First-principles data

DFT-r2SCAN predicts that RuCu2Al in Fm-3m, no. 225 (at the lattice parameters of ZrCu2Al) has a density of electronic states g(E) within roughly 0.2 eV on either side of the Fermi level of 0.692 states/eV per atom and a Fermi-surface average of v_F of 3.452 10⁵ m/s.
rev-vdW-DF2 gives VWSe2S2 in P3m1 a density of electronic states g(E) within roughly 0.2 eV on either side of the Fermi level of 0.598 states/eV per atom.
DFT-PBEsol gives Sb2AlAs3 in I-4m2, no. 119 a density of electronic states g(E) within roughly 0.2 eV on either side of the Fermi level of 0.307 states/eV per atom.
DFT-PBE predicts that TaTi3Si3Ge in Pmm2, no. 25 (+2.4% equibiaxial strain in (001)) has a density of electronic states g(E) within roughly 0.2 eV on either side of the Fermi level of 0.608 states/eV per atom.
DFT-PBEsol gives SrFe2TiO6 in P4/mmm, no. 123 (remark: doubtful) a density of electronic states g(E) within roughly 0.2 eV on either side of the Fermi level of 0.614 states/eV per atom, a spin polarisation near the Fermi level of -61.93 % and a maximum spin magnetic moment on a single atom of 1.953 Bohr magnetons.
DFT-PBEsol gives Fe2Ru3Ni3 in Pmmm, no. 47 (+2.4% [010] uniaxial strain) a density of electronic states g(E) within roughly 0.2 eV on either side of the Fermi level of 1.116 states/eV per atom, a spin polarisation near the Fermi level of 2.20 %, a maximum spin magnetic moment on a single atom of 2.367 Bohr magnetons, a strain energy of 4.912 meV per atom and a uniaxial stress (+ tensile, − compressive) of 5.525 GPa.
DFT-PBE predicts that CaZrNi4Ge4 in C2/m, no. 12 (+1% equibiaxial strain in (100)) has a density of electronic states g(E) within roughly 0.2 eV on either side of the Fermi level of 0.660 states/eV per atom.
PW91 gives Be4CuZn in F-43m, no. 216 a density of electronic states g(E) within roughly 0.2 eV on either side of the Fermi level of 0.153 states/eV per atom.
DFT (LDA) predicts that TaNb3N4 in P-6m2 (+1.5% biaxial strain in the (10-10) plane) has a density of electronic states g(E) within roughly 0.2 eV on either side of the Fermi level of 0.194 states/eV per atom, a strain energy of 10.06 meV per atom and an avg. in-plane stress (+ = tension) of 10.30 GPa.
DFT-r2SCAN gives famatinite-type Cu3SbSe4 (sheared by +1.5% between the [110] and [001] axes) a density of electronic states g(E) within roughly 0.2 eV on either side of the Fermi level of 0.255 states/eV per atom, a strain energy of 0.518 meV per atom and a τ of 0.484 GPa.
GFN1-xTB (tight binding) gives Ge9C in Cm, no. 8 (+1.5% equibiaxial strain in (010)) a density of electronic states g(E) within roughly 0.2 eV on either side of the Fermi level of 0.041 states/eV per atom, a strain energy of 4.252 meV per atom and an avg. in-plane stress (+ = tension) of 2.089 GPa.
DFT-PBEsol gives ordered ZnTe0.75Se0.25 in Pm-3m, no. 221 a density of electronic states g(E) within roughly 0.2 eV on either side of the Fermi level of 0.468 states/eV per atom.
DFT-r2SCAN gives Mn2AlC2 in Cmmm a density of electronic states g(E) within roughly 0.2 eV on either side of the Fermi level of 0.599 states/eV per atom, a spin polarisation near the Fermi level of -1.22 % and a maximum spin magnetic moment on a single atom of 2.242 Bohr magnetons.
r2SCAN+rVV10 predicts that 1T-NbS2 in P-3m1 has a density of electronic states g(E) within roughly 0.2 eV on either side of the Fermi level of 0.605 states/eV per atom and a Fermi-surface average of v_F of 4.442 10⁵ m/s.
LAK predicts that TaNb2N3 in P-6m2, no. 187 has a density of electronic states g(E) within roughly 0.2 eV on either side of the Fermi level of 0.045 states/eV per atom.
DFT-PBE predicts that CrTaN2 in P4/mmm, no. 123 (at the lattice parameters of TiTaN2) has a density of electronic states g(E) within roughly 0.2 eV on either side of the Fermi level of 0.473 states/eV per atom, a Fermi-surface average of v_F of 5.859 10⁵ m/s, a spin polarisation near the Fermi level of 15.74 % and a maximum spin magnetic moment on a single atom of 2.368 Bohr magnetons.
revPBE gives ZrNiSi2 in P4/mmm, no. 123 a density of electronic states g(E) within roughly 0.2 eV on either side of the Fermi level of 0.481 states/eV per atom and a Fermi-surface average of v_F of 4.717 10⁵ m/s.
DFT-PBE predicts that Ag3Cu3Sn2 in Pmm2, no. 25 (10 GPa) has a density of electronic states g(E) within roughly 0.2 eV on either side of the Fermi level of 0.256 states/eV per atom.
DFT-r2SCAN predicts that NiSn4 in Ccce, no. 68 (remark: doubtful) has a density of electronic states g(E) within roughly 0.2 eV on either side of the Fermi level of 0.359 states/eV per atom.
DFT-PBEsol gives Nb2CN in P-3m1, no. 164 (+1% equibiaxial strain in (0001)) a density of electronic states g(E) within roughly 0.2 eV on either side of the Fermi level of 0.443 states/eV per atom, a strain energy of 4.115 meV per atom and an avg. in-plane stress (+ = tension) of 6.373 GPa.
DFT-PBE gives ErReAg4 in F-43m, no. 216 a density of electronic states g(E) within roughly 0.2 eV on either side of the Fermi level of 3.080 states/eV per atom, a spin polarisation near the Fermi level of -83.26 % and a maximum spin magnetic moment on a single atom of 2.495 Bohr magnetons.
DFT (LDA) gives Sb2POF in P4/nmm, no. 129 a density of electronic states g(E) within roughly 0.2 eV on either side of the Fermi level of 0.138 states/eV per atom.
DFT-PBE gives Fe3Co3Ni4 in P4mm, no. 99 a density of electronic states g(E) within roughly 0.2 eV on either side of the Fermi level of 0.819 states/eV per atom, a spin polarisation near the Fermi level of -58.70 % and a maximum spin magnetic moment on a single atom of 2.649 Bohr magnetons.
DFT-PBE predicts that D019 Fe3Sn in P63/mmc (spins ferromagnetic) has a density of electronic states g(E) within roughly 0.2 eV on either side of the Fermi level of 0.629 states/eV per atom, a spin polarisation near the Fermi level of -3.69 % and a maximum spin magnetic moment on a single atom of 2.344 Bohr magnetons. In the lab, Fe3Sn (P63/mmc) shows an ordered moment of 2.2 μB (for Fe, saturation magnetisation).
DFT-PBE predicts that NbTi in Pm-3m (on the lattice of NbRu) has a density of electronic states g(E) within roughly 0.2 eV on either side of the Fermi level of 1.770 states/eV per atom and a Fermi-surface average of v_F of 4.248 10⁵ m/s.
DFT-PBE gives ZrTi2Si2Ge in Cmmm, no. 65 a density of electronic states g(E) within roughly 0.2 eV on either side of the Fermi level of 0.570 states/eV per atom.
DFT-PBE gives La2CoTiO6 in Fm-3m, no. 225 (remark: not the ground state; doubtful) a density of electronic states g(E) within roughly 0.2 eV on either side of the Fermi level of 0.503 states/eV per atom and a spin polarisation near the Fermi level of -82.41 %.
TPSS gives Ta4NbC5 in I4/mmm (at 2 GPa) a density of electronic states g(E) within roughly 0.2 eV on either side of the Fermi level of 0.319 states/eV per atom.
DFT-r2SCAN predicts that a 2D sheet of TaWSe4 has a density of electronic states g(E) within roughly 0.2 eV on either side of the Fermi level of 0.485 states/eV per atom.
AM05 gives ordered W0.5Mo0.5 in Cmmm, no. 65 a density of electronic states g(E) within roughly 0.2 eV on either side of the Fermi level of 0.533 states/eV per atom and a Fermi-surface average of v_F of 7.868 10⁵ m/s.
MS2 predicts that V2CO in P-6m2, no. 187 has a density of electronic states g(E) within roughly 0.2 eV on either side of the Fermi level of 0.355 states/eV per atom and a Fermi-surface average of v_F of 2.615 10⁵ m/s.
DFT-r2SCAN gives ordered W0.75Mo0.25 in P2/m, no. 10 a density of electronic states g(E) within roughly 0.2 eV on either side of the Fermi level of 0.417 states/eV per atom and a Fermi-surface average of v_F of 8.117 10⁵ m/s.